| formula | symmetry | case | theory | remark | result | experiment |
|---|---|---|---|---|---|---|
| delafossite CuCoO2 | R-3m | - | DFT-r2SCAN | without LO-TO splitting | highest zone-center phonon 721 cm⁻¹ | - |
| cesium nickel thallium arsenide (CsNiTlAs$_{2}$) | No. 63 | - | r²SCAN+rVV10 | - | lowest optical vibration at Γ 26 cm⁻¹; highest vibration at Γ, with the longitudinal shift 326 cm⁻¹ | - |
| gallium chloride | No. 167 | - | rev-vdW-DF2 | - | volume 21.2 Å³ per atom | GaCl3 (C2/m): volume = 29.31 Å³/atom (diffraction) |
| defect chalcopyrite zinc gallium telluride | - | - | DFT-r2SCAN | - | formation energy -0.47 eV per atom | - |
| Li-Ru-Ga compound LiRuGa$_{2}$ | No. 225 | element: Ru | PBEsol, harmonic | - | lowest optical phonon at Γ (negative if imaginary) by PBEsol 173 cm⁻¹; highest phonon at Γ without the LO shift by PBEsol 405 cm⁻¹; lowest phonon among the waves that double the cell (negative if imaginary) by PBEsol 44 cm⁻¹; most imaginary phonon (negative, or 0 if there is none) by PBEsol 0 cm⁻¹; top of the phonon spectrum by PBEsol 421 cm⁻¹; mean phonon frequency by PBEsol 206 cm⁻¹ | - |
| delafossite AgScO2 | R-3m | - | DFT-HSE06 | - | volume 13.8 Å³ per atom | - |
| BrCs$_{2}$F$_{4}$Lu | No. 123 | - | r²SCAN+rVV10 | - | formation energy -3.46 eV per atom | - |
| cesium lithium chloride (CsLi$_{2}$Cl$_{3}$) | No. 44 | - | DFT-r2SCAN | - | static dielectric constant 6.0 | - |
| Ba$_{2}$H$_{2}$NNa | No. 164 | - | r²SCAN+rVV10 | - | magnetic moment 0.00 μB per atom | - |
| nickel manganese oxide (NiMnO$_{2}$) | No. 166 | - | r²SCAN+U | - | largest atomic moment 4.20 μB; magnetisation 0.00 T; lead of parallel spins over the best other order -93 meV per magnetic atom | - |
| Sr-Hg-Sn compound Sr$_{2}$HgSn | No. 225 | - | r²SCAN+rVV10 | - | volume 32.0 Å³ per atom | - |
| KHgAsO4 | Fdd2 | - | DD-r²SCANH with spin-orbit coupling | - | excess of the least direct gap over the band gap by DD-r2SCANH 0.37 eV | - |
| sodium titanium niobium oxide (Na$_{5}$TiNb$_{3}$O$_{12}$) | No. 143 | - | DFT-r2SCAN | - | highest vibration at Γ, without the longitudinal shift 884 cm⁻¹; scattering efficiency of the strongest Raman line between 120 and 400 cm⁻¹ 541.7 10⁻⁹ per cm and steradian; scattering efficiency of all the Raman lines between 120 and 400 cm⁻¹, longitudinal ones aside 3719.6 10⁻⁹ per cm and steradian; share of the strongest Raman line between 120 and 400 cm⁻¹ in the spectrum's area 7 % | - |
| Sc-Rh-Ir compound Sc$_{2}$RhIr | No. 225 | - | DFT-PBEsol | - | phonon-limited resistivity at 300 K 4.7 μΩ cm | - |
| H$_{2}$O$_{4}$Se | No. 81 | - | BSE on r²SCAN | - | linear dichroism of the O K edge 0.926 Mb; depth of the O K edge's first peak under the conduction band by the Bethe-Salpeter equation 3.7 eV | - |
| Mg-Cu-Hg compound Mg$_{6}$CuHg$_{4}$ | No. 72 | - | DFT-r2SCAN | - | magnetic moment 0.00 μB per atom | - |